Calculations on triclinic Ca2Sb3AsP2 (P1, #1) (in the Ba2Sb3AsP2 lattice) with r2SCAN-L yield a theoretical direct gap Eg,dir of 0.471 eV.
Calculations on monoclinic SnPbS2 (P21/m, #11) with M06-HF yield a theoretical direct gap Eg,dir of 5.605 eV.
Calculations on trigonal S (P3221, #154) (external pressure of 1 GPa) with HSE06+D3 yield a theoretical direct gap Eg,dir of 3.416 eV and a directionally averaged hole effective mass (harmonic mean) of 1.466 mₑ.
Calculations on orthorhombic C2N2 (Pbca, #61) ((001) plane strained biaxially by -2%) with evGW@r2SCAN yield a theoretical direct gap Eg,dir of 9.887 eV.
With PBEsol, we obtain for orthorhombic PbCsBr3 (Pnma, #62) ([001] axis strained uniaxially by -2%) a theoretical direct gap Eg,dir of 2.834 eV.
Calculations on tetragonal Pb4CdSe5 (I4/mmm, #139) ((110) plane strained biaxially by +1%) with LDA yield a theoretical direct gap Eg,dir of 0.580 eV.
Calculations on Ag2GeTe3 (Cmc21) with HSE06 yield a theoretical direct gap Eg,dir of 0.748 eV.
With B1WC, we obtain for chalcopyrite AlAgS2 ((100) plane strained biaxially by +1%) a theoretical direct gap Eg,dir of 3.006 eV. As measured, unstrained AlAgS2 (I-42d) has a band gap of 3.13 eV (single crystal, room-temperature gap).